First-principles data

crystal & space group & system & functional & remark & result & expt. \\
\hline
Cd5HgSe4Te2 & P3m1 & +1.5% uniaxial strain along [11-20] & HSE06 & - & volume 31.3 Å³/atom & - \\
Ti$_3$NbAl$_4$ & C2, no. 5 & - & MACE-MPA-0 (machine-learned potential) & without LO-TO splitting & highest zone-center phonon 314 cm-1 & - \\
CrMo$_2$Co$_6$Zn$_3$ & Cmmm, no. 65 & on the lattice of CrMo2Ir6Zn3 & HSE06 & - & density of states within about 0.4 eV of the Fermi level 0.583 states/eV per atom & - \\
VTlF3 & Pm-3m & - & SevenNet-0 (machine-learned potential) & - & bulk modulus 59 GPa & - \\
MgLa$_2$InN & P4/mmm, no. 123 & - & PBEsol & - & volume 23.2 Å³/atom & - \\
CuInTe$_2$ & Pmn2$_1$, no. 31 & - & rev-vdW-DF2 & doubtful: it includes the strain energy of another functional's geometry & energy relative to the I-42d structure 38.94 meV/atom & - \\
HfPbSe$_3$Te & P3m1, no. 156 & - & LDA & - & formation energy -0.54 eV/atom & - \\
Au$_2$In$_3$Sb & P$\bar{4}$m2, no. 115 & - & HSE06 & - & lowest optical phonon at the zone centre (negative if imaginary) 45.03 cm⁻¹ & - \\
Ba$_2$AlBiO$_6$ & Fm$\bar{3}$m, no. 225 & - & PBEsol & - & lowest optical phonon at the zone centre (negative if imaginary) 80.22 cm⁻¹ & - \\
NaSe$_2$F$_2$ & C2/m, no. 12 & - & HSE06 & - & bulk modulus 17 GPa & - \\
Sn4S5 & I4/m & +2.4% biaxial strain in the (110) plane, other dimensions held & PBEsol & without LO-TO splitting & highest zone-center phonon 206 cm-1 & - \\
CdSiP$_2$ & I$\bar{4}$2d, no. 122 & +2% biaxial strain in the (100) plane & r2SCAN0 & - & calculated band gap 2.94 eV & unstrained CdSiP2 (I-42d): band gap 2.2 eV \\
Ba$_2$MnZn$_2$P$_2$O$_2$ & I4/mmm, no. 139 & - & HSE06 & - & formation energy -1.47 eV/atom & - \\
TlAlCl2F4 & C2/m & - & PET-MAD-S 1.6 (machine-learned potential) & - & lowest optical phonon at the zone centre (negative if imaginary) 88.69 cm⁻¹ & - \\
TePI & P3m1 & - & r2SCAN+D3(BJ) & - & calculated band gap 0.92 eV & - \\
Sb$_3$AsO$_4$F$_4$ & P1, no. 1 & - & HSE06+D3(BJ) & - & calculated smallest direct gap 4.756 eV; hole mass (harmonic mean over directions) 1.119 m_e & - \\
InGa2N2As & Imm2 & -0.75% biaxial strain in the (001) plane & r2SCAN & - & lattice constant a 3.461 Å; lattice constant b 3.602 Å; lattice constant c 15.29 Å; density 6.227 g/cm³; mean distance to the nearest neighbour 2.098 Å; shortest distance from As to its first shell of neighbours 2.361 Å & - \\
Rb$_2$CdF$_4$ & I4/mmm, no. 139 & - & HSE06 & - & lattice constant a 4.447 Å; lattice constant c 14.00 Å; density 4.312 g/cm³; mean distance to the nearest neighbour 2.369 Å & a = 4.414, c = 13.98 Å (K2NiF4 type) \\
SrMg$_2$P$_2$ & P$\bar{3}$m1, no. 164 & - & PBEsol & - & elastic constant C33 101.7 GPa; elastic constant C44 48.25 GPa; Poisson's ratio (Hill average) 0.203; longitudinal speed of sound in a polycrystal 6.296 km/s; transverse speed of sound in a polycrystal 3.845 km/s; elastic Debye temperature 446.1 K & - \\
SrZnCuGe$_2$ & I$\bar{4}$m2, no. 119 & - & revTPSS & - & density of states within about 0.2 eV of the Fermi level 0.228 states/eV per atom & - \\
Mg$_3$ZnSe$_4$ & P4/mmm, no. 123 & - & PBEsol & - & bulk modulus 69 GPa & - \\
Ca$_3$Al$_2$As$_4$ & C2/c, no. 15 & -1.2% biaxial strain in the (010) plane & r2SCAN & - & energy relative to the unstrained cell 2.615 meV/atom; mean in-plane stress, positive in tension -1.488 GPa & - \\
Al$_3$GaP$_2$As$_2$ & Pmm2, no. 25 & - & PBEsol & - & transverse speed of sound in a polycrystal 3.538 km/s; elastic Debye temperature 420.8 K & - \\
TlBiSTe & R3m, no. 160 & - & r2SCAN & - & calculated smallest direct gap 0.793 eV & - \\